spinel LiV2O4: calculated and measured properties

### Volume
| source | value | notes |
|---|---|---|
| r²SCAN+U | 9.98 Å³/atom | calculated |
| PET-OMat-S (machine-learned potential) | 10.66 Å³/atom | calculated |
| r²SCAN+rVV10 | 9.79 Å³/atom | calculated |
| r2SCAN | 9.88 Å³/atom | calculated |
| MACE-MPA-0 (machine-learned potential) | 11.05 Å³/atom | calculated |
| PBEsol | 9.635 Å³/atom | calculated |
| CHGNet 0.3.0 (machine-learned potential) | 10.72 Å³/atom | calculated |
| SCAN | 9.85 Å³/atom | calculated |
| lab | 10.00 Å³/atom | 295 K, diffraction |

### Lattice constant a
| source | value | notes |
|---|---|---|
| PBEsol | 8.148 Å | calculated |
| r2SCAN | 8.22 Å | calculated |
| lab | 8.236 Å | spinel, 200 K |
| lab | 8.24 Å | spinel |